Compound  Symmetry  System  Method  Remark  Calculated G₀W₀ quasiparticle band gap [eV]  expt.
CdGaAsS  R3m  -  G₀W₀@r2SCAN  -  1.65  -
Mg3HgTe4  P-43m  against: ZnTe  G₀W₀@r2SCAN  -  2.49  -
orthorhombic Cd1 Cs2 Se2  Ibam  -  G₀W₀@r2SCAN  -  3.60  -
monoclinic Cl1 Cs2 H1 O1  P21/m  -  G₀W₀@r2SCAN  -  6.61  -
monoclinic B3 Ca4 Dy1 O10  Cm  -  G₀W₀@r2SCAN  4f levels left out  7.43  -
β-Li3AsO4  -  -  G₀W₀@r2SCAN  -  8.17  -
Ba2Ta2O7  Immm  -  G₀W₀@r2SCAN  -  4.11  -
calcium-ferrite-type CaGa2O4  Pnma  -  G₀W₀@r2SCAN  -  5.79  -
triclinic Bi3 S6 Si1  P-1  -  G₀W₀@r2SCAN  -  1.63  -
orthorhombic O5 Ra2 W1  Pnma  -  G₀W₀@r2SCAN  -  4.63  -
orthorhombic Ba1 Lu2 O4  Pnma  -  G₀W₀@r2SCAN  -  5.42  -
α-CdP2  -  -  G₀W₀@r2SCAN  -  2.15  CdP2 (P43212): band gap = 2.02 eV (single crystal, 293 K)
tetragonal Be1 O4 S1  I-4  atoms: as cut  G₀W₀@r2SCAN  -  11.17  -
trigonal Al1 Ga1 N2  P3m1  -  G₀W₀@r2SCAN  -  4.74  -
scheelite-type ZrGeO4  -  -  G₀W₀@r2SCAN  -  6.34  -
monoclinic Cd2 Hg1 Te3  Cc  -  G₀W₀@r2SCAN  -  1.04  -
monoclinic Ga1 La1 Se2  Pm  -  G₀W₀@r2SCAN  -  1.08  -
NaLa2TaO6  P21/c  -  G₀W₀@r2SCAN  -  6.59  -
monoclinic Bi3 Sb1 Te6  P21/m  -  G₀W₀@r2SCAN  -  1.00  -
orthorhombic S3 Sn4 Te1  Pmn21  -  G₀W₀@r2SCAN  -  0.84  -
orthorhombic Al1 N1 O1 Zn1  Pmn21  -  G₀W₀@r2SCAN  -  4.34  -
monoclinic Hg2 N1 O4  P21/c  -  G₀W₀@r2SCAN  -  2.99  -
GaBr  Cmcm  -  G₀W₀@r2SCAN  -  2.55  -
Sc6TeO12  R-3  -  G₀W₀@r2SCAN  -  5.99  -